First-principles data

* NbNaTe2 in R3m: HSE06 calculated band gap 0.87 eV
* SrNa2GeS4 in I-42m: HSE06 calculated band gap 3.68 eV [measured: SrNa2GeS4 (R3c): optical gap = 3.8 eV (at an unstated temperature, from the absorption edge)]